We ran PBEsol on tetragonal Sc2SbO2 (space group I4/mmm, #139) and found that its formation energy is -2.67 eV per atom.

We ran r2SCAN on NiCo2Cu2Al (space group Imm2) (on the lattice of IrCo2Cu2Al) (remark: doubtful: the average over energy may be far from the value at the Fermi level itself, and can even change the other way) and found that its density of states within about 0.2 eV of the Fermi level is 0.658 states/eV per atom.

We ran r2SCAN on RbGaBr6 (space group P1) and found that its volume is 39.1 Å³ per atom.

We ran SevenNet-l3i5 (machine-learned potential) on orthorhombic RuGa2 (space group Fddd, #70) (ε_biax = -0.5% in the (001) plane) and found that its energy relative to the unstrained cell is 0.563 meV/atom and its mean in-plane stress, positive in tension is -1.236 GPa.

When monoclinic Cd2Zn2Se3Te (space group C2, #5) (ε_biax = -1% in the (001) plane) is calculated with HSE06, the volume is 27.0 Å³ per atom.

We ran r2SCAN on monoclinic Cs2PbF2Br4 (space group C2/m, #12) (remark: doubtful) and found that its hole mass (harmonic mean over directions) is 1.246 m_e.

We ran PET-OMat-S (machine-learned potential) on rhombohedral Cs3Rb2CuSbP (space group R3m, #160) and found that its bulk modulus is 14 GPa.

When cubic VFe2 (space group Fd-3m, #227) is calculated with LDA (VWN) (remark: doubtful), the density of states within about 0.2 eV of the Fermi level is 1.297 states/eV per atom, the spin polarisation near the Fermi level is 8.64 % and the largest spin moment on one atom is 0.746 μB.

When monoclinic In2Al3AsSb4 (space group Cm, #8) is calculated with rSCAN (remark: doubtful: it includes the strain energy of another functional's geometry), the formation energy is -0.30 eV per atom.

When cubic Cu3AsS4 (space group P-43m, #215) is calculated with MACE-MPA-0 (machine-learned potential), the volume is 18.7 Å³ per atom. In the lab, Cu3AsS4 (Pmn21) shows a volume of 18.46 Å³/atom (diffraction).

We ran r2SCAN on Rh2NiAl4 (space group R-3m) and found that its density of states within about 0.2 eV of the Fermi level is 0.277 states/eV per atom.

We ran PBEsol on rhombohedral TaWCo3Cu (space group R3m, #160) and found that its volume is 12.1 Å³ per atom.

We ran MS-PBEl on Zn3Sn5 (space group Pmmm) (remark: doubtful: it includes the strain energy of another functional's geometry) and found that its formation energy is 0.13 eV per atom.

When orthorhombic Cr3Ru (space group Cmcm, #63) is calculated with PET-OMat-S (machine-learned potential) (remark: without LO-TO splitting), the highest zone-center phonon is 290 cm⁻¹.

When monoclinic TiWPt2Si2 (space group P21/m, #11) is calculated with LDA (remark: doubtful: it includes the strain energy of another functional's geometry), the formation energy is -0.68 eV per atom.

We ran r2SCAN on C40 TaGe2 and found that its bulk modulus is 164 GPa.

When rhombohedral TlRbSn2O3 (space group R-3m, #166) is calculated with DD-PBE0, the onset of strong absorption (10 per μm) is 2.409 eV, the reflectance at 589 nm is 22.82 %, the refractive index at 589 nm is 2.829, the extinction coefficient at 589 nm is 0.037, the refractive index at 193 nm is 1.800 and the extinction coefficient at 193 nm is 1.110.

We ran HSE06 on BaSiO3 (space group P212121) and found that its theoretical smallest direct gap is 6.424 eV.

When Sr4As2O (space group I4mm) is calculated with PBEsol, the density is 4.560 g/cm³, the mean distance to the nearest neighbour is 2.718 Å, the lattice constant a is 4.817 Å, the lattice constant c is 16.20 Å and the mean distance from the Sr site to its first shell of neighbours is 2.542 Å.

We ran PBEsol on tetragonal SrPtCuGa2 (space group P4/nmm, #129) ((001) in-plane biaxial strain of +1.5%, no out-of-plane cell relaxation) and found that its energy relative to the unstrained cell is 4.797 meV/atom and its mean in-plane stress, positive in tension is 2.595 GPa.

When Hf2VIn (space group P4/mmm) is calculated with r2SCAN, the density of states within about 0.2 eV of the Fermi level is 0.975 states/eV per atom and the mean Fermi velocity is 3.024 10⁵ m/s.

When Mn2SeTe (space group P3m1) is calculated with r2SCAN (remark: not the ground state), the elastic constant C44 is 11.77 GPa, the largest spin moment on one atom is 4.599 μB, the Poisson's ratio (Hill average) is 0.371, the longitudinal speed of sound in a polycrystal is 3.806 km/s, the transverse speed of sound in a polycrystal is 1.721 km/s and the elastic Debye temperature is 187.9 K.

We ran HSE06+D3 on orthorhombic C4H12Si (space group Pnma, #62) (8 GPa) and found that its theoretical smallest direct gap is 7.891 eV.

We ran r2SCAN on trigonal Sn3Ge3Se5Te (space group P3m1, #156) and found that its electron effective mass is 0.34 electron masses.

We ran vdW-DF on orthorhombic Zn5Ir6Al (space group Immm, #71) (uniaxially strained by +1% along [100]) and found that its density of states within about 0.4 eV of the Fermi level is 0.695 states/eV per atom.

When trigonal InAlPAs (space group P3m1, #156) (uniaxially strained by +3% along [1-100]) is calculated with M11, the theoretical smallest direct gap is 5.588 eV.

We ran PET-OMAD-S+D3(BJ) (machine-learned potential) on AsSeBr (space group P63mc) and found that its shear modulus (Hill average) is 20.66 GPa, its Young's modulus (Hill average) is 52.48 GPa, its elastic constant C11 is 77.03 GPa, its elastic constant C12 is 30.27 GPa, its elastic constant C13 is 20.22 GPa and its elastic constant C33 is 54.56 GPa.

We ran PET-OMAD-S+D3(BJ) (machine-learned potential) on Cu2InAlS2Se2 (space group P1) and found that its lowest optical phonon at the zone centre (negative if imaginary) is 57.71 cm⁻¹.

We ran r2SCAN on orthorhombic CuZnGa2 (space group Cmcm, #63) and found that its density of states within about 0.2 eV of the Fermi level is 0.239 states/eV per atom.

When trigonal In2Al4P3Sb3 (space group P3m1, #156) (ε_biax = -2% in the (0001) plane) is calculated with PET-MAD-S 1.6 (machine-learned potential), the energy relative to the unstrained cell is 8.090 meV/atom and the mean in-plane stress, positive in tension is -2.508 GPa.

When orthorhombic Ge3O4 (space group Pbam, #55) is calculated with LDA (remark: doubtful: it includes the strain energy of another functional's geometry), the formation energy is -1.61 eV per atom.

We ran PBEsol on monoclinic YSc2Al2N5 (space group C2/m, #12) (ε_biax = +1% in the (001) plane) (remark: doubtful) and found that its electron effective mass is 0.37 electron masses.